Calculated properties

According to hybrid DFT (HSE06), Fe in P6/mmm (remark: doubtful) has a cell volume per atom of 13 A^3/atom. Experimentally, Fe (Im-3m) has a volume of 11.84 Å³/atom (diffraction).

According to PET-OMat-S (machine-learned potential), η-Mn3N2 (remark: not the ground state) has a cell volume per atom of 10 A^3/atom.

According to optB88-vdW, Ca4S3OCl4 in C2 (remark: doubtful: it includes the strain energy of another functional's geometry) has an excess enthalpy over a mechanical mixture of C2/m CaOCl and C2/m CaSCl of 4.747 meV atom⁻¹.

According to DFT (PBEsol), the yttrium indium nitride YIn2N3 in Immm has a compression modulus of 172 GPa.